DFT results

Q: What does HSEsol give for ZnBeTe2 (I-42d)?
A: The V/N is 24.7 Å^3/atom.

In experiments on SnLi2Se3 (Cc), the volume is 25.08 Å³/atom (173 K, diffraction).
Task: estimate the r²SCANh result for monoclinic SnLi$_2$Se$_3$ (#9).
Answer: V/N 25.6 Å^3/atom

Task: estimate the r²SCAN+rVV10 result for orthorhombic Ga$_2$Li$_2$SiS$_6$ (#43).
Answer: V/N 20.9 Å^3/atom

Q: What does DFT-r2SCAN give for orthorhombic ZnNiY$_2$ (#38)?
A: The V/N is 21.8 Å^3/atom.

Task: estimate the r²SCAN+rVV10 result for monoclinic Sc$_5$Se$_6$ (#12).
Answer: V/N 21.5 Å^3/atom

Q: What does r²SCAN+U+rVV10 give for hexagonal RhBr$_3$ (#193)?
A: The V/N is 27.4 Å^3/atom.

Task: estimate the DFT-r2SCAN result for monoclinic Zr$_3$Ca$_2$O$_8$ (#12).
Answer: V/N 14.3 Å^3/atom

Q: What does DFT-r2SCAN give for La2Sc2O (P4/mmm)?
A: The V/N is 24.2 Å^3/atom.

In experiments on AlN (P63mc), the volume is 10.43 Å³/atom (diffraction).
Q: What does DFT-r2SCAN give for AlN (F-43m)?
A: The V/N is 10.4 Å^3/atom.

Task: estimate the r²SCAN+rVV10 result for orthorhombic Sc$_3$BiS$_6$ (#43).
Answer: V/N 22.6 Å^3/atom

Task: estimate the r²SCAN+rVV10 result for triclinic TiZr$_3$Sr$_4$O$_{12}$ (#2).
Answer: V/N 13.3 Å^3/atom

Q: What does DFT-r2SCAN give for orthorhombic VScLiO$_4$ (#74)?
A: The V/N is 11.0 Å^3/atom.

Task: estimate the DFT-r2SCAN result for rhombohedral Zn$_3$TaSc$_3$ (#160).
Answer: V/N 19.1 Å^3/atom

Q: What does DFT-r2SCAN give for Heusler Ni2MnGe (Fm-3m)?
A: The V/N is 12.0 Å^3/atom.

Experimentally, TaSbO4 (Pnna) has a volume of 13.37 Å³/atom (diffraction).
Task: estimate the HSE06+D3 result for TaSbO4 (Pnna).
Answer: V/N 13.3 Å^3/atom

Q: What does DFT-r2SCAN give for tetragonal Cu$_4$YP$_3$ (#129)?
A: The V/N is 14.6 Å^3/atom.